We ran PBE+U on chromium vanadate (CrVO₄) in #109 and found that its calculated density is 4.57 g/cm³.

We ran r2SCAN meta-GGA on K2HgMnF6 in Fm-3m and found that its atomic volume is 16.4 Å³/atom.

We ran r2SCAN meta-GGA on SrZn₂As₂ in #164 and found that its calculated density is 5.47 g/cm³, its decomposition energy (negative if stable) is -91 meV atom⁻¹ and its E_coh is 2.91 eV atom⁻¹.

When CeIr₂Sn₂ in #129 is calculated with r2SCAN meta-GGA, the atomic volume is 21.6 Å³/atom. Experiment gives CeIr2Sn2 (P4/nmm) a volume of 20.33 Å³/atom (diffraction).

When MgReO₃ in #148 is calculated with r2SCAN meta-GGA, the r2SCAN saturation magnetization μ_0M_s is 0.00 T.

We ran r²SCANh on Hg₂Te₂O₇ in #44 and found that its net spin moment is 0.00 μB/atom.

We ran DFT (PBE) on Cs₂SrAuBi in #129 and found that its formation energy is -0.54 eV atom⁻¹.

We ran DFT (PBE) on Zn4N2ICl in Pc and found that its atomic volume is 19.2 Å³/atom.

We ran DFT (PBE) on B2 ZrRh and found that its G-modulus is 24 GPa and its tensile modulus is 69 GPa.

We ran r²SCAN+rVV10 on Tl2HgF4 in I4/mmm and found that its formation energy is -1.75 eV atom⁻¹.

We ran r²SCAN+U on Cs₃Fe₂O₅ in #5 and found that its calculated density is 4.80 g/cm³ and its decomposition energy (negative if stable) is 73 meV atom⁻¹.

When sodium peroxide (Na₂O₂) in #189 is calculated with HSE06 hybrid DFT, the theoretical Eg^dir is 4.43 eV, the calculated density is 2.63 g/cm³ and the decomposition energy (negative if stable) is -78 meV atom⁻¹. When Na2O2 (P-62m) is measured, the density is 2.61 g/cm³.

We ran r²SCAN+rVV10 on PtBiSb in Pca21 and found that its G-modulus is 51 GPa and its tensile modulus is 133 GPa.

We ran r²SCAN+rVV10 on CsAgCu2Te2 in P-1 and found that its atomic volume is 26.5 Å³/atom.

When Nd3Mg in Pm-3m is calculated with DFT (PBE), the formation energy is -0.01 eV atom⁻¹.

When TbCd₃ in #194 is calculated with r2SCAN meta-GGA, the atomic volume is 23.2 Å³/atom. As measured, it has a volume of 23.12 Å³/atom (diffraction).

We ran DFT (PBE) on GaAl3O6 in Pc and found that its calculated density is 4.51 g/cm³, its decomposition energy (negative if stable) is 17 meV atom⁻¹ and its E_coh is 5.84 eV atom⁻¹.

When Ac₂MgVO₆ in #53 is calculated with r²SCAN+U, the net spin moment is 0.00 μB/atom.

We ran r²SCAN+rVV10 on KTlAg₂Se₂ in #11 and found that its atomic volume is 24.2 Å³/atom.

We ran r2SCAN meta-GGA on RbAlF4 in P4/mmm and found that its atomic volume is 14.3 Å³/atom. In the lab, RbAlF4 (P4/mbm) shows a volume of 13.74 Å³/atom (diffraction).

We ran r2SCAN meta-GGA on GdAgCuI₅ in #2 (remark: the magnetic order is undecided) and found that its max. atomic moment is 7.00 μB, its net magnetization is 0.27 T and its min(E_non-FM) − EFM is 0.0 meV per magnetic atom.

We ran rev-vdW-DF2 on MoO₂(OH) in #36 and found that its net spin moment is 0.00 μB/atom.

When In₂TiCl₆ in #225 is calculated with DFT (PBE), the calculated density is 3.25 g/cm³, the decomposition energy (negative if stable) is -4 meV atom⁻¹ and the E_coh is 3.36 eV atom⁻¹.

When GdPdBi in #216 is calculated with r2SCAN meta-GGA, the energy release (−ΔE) on reactive uptake of O₂ is 9.13 eV per molecule and the first-step gravimetric O₂ capacity is 5.1 %.